formula & symmetry & theory & bulk modulus [GPa] & lab value \\
\hline
In3Ga3Se2STe3 & P1 & rVV10 & 23 & - \\
Ag$_{2}$B & P6$_{3}$/mmc & DFT (PBEsol) & 128 & - \\
Ca$_{2}$SiO$_{4}$ & Pbam & rigid-ion Morse (force field) & 150 & Ca2SiO4 (P21/c): bulk modulus 103 GPa (powder) \\
orthorhombic perovskite MgGeO$_{3}$ & - & rigid-ion Morse (force field) & 219 & bulk modulus 229 GPa (perovskite) \\
Si$_{3}$GeS$_{4}$Se$_{4}$ & P1 & PET-OMat-S (machine-learned potential) & 20 & - \\
antiperovskite AlLa$_{3}$N & Pm$\bar{3}$m & DFT (PBEsol) & 72 & - \\
SnAg$_{2}$Se$_{3}$ & Imm2 & DFT (PBEsol) & 53 & - \\
TiTa$_{2}$N$_{3}$ & P6$_{3}$/mmc & DFT (PBEsol) & 326 & - \\
V$_{2}$WC$_{2}$Si & P6$_{3}$/mmc & DFT (PBEsol) & 251 & - \\
SnIrFeMn & Pmmm & DFT (PBEsol) & 171 & - \\
WTaTi$_{2}$N$_{2}$ & P4mm & PET-MAD-S 1.6 (machine-learned potential) & 191 & - \\
AgTa$_{3}$ & Pm$\bar{3}$n & PET-OMAD-S (machine-learned potential) & 186 & - \\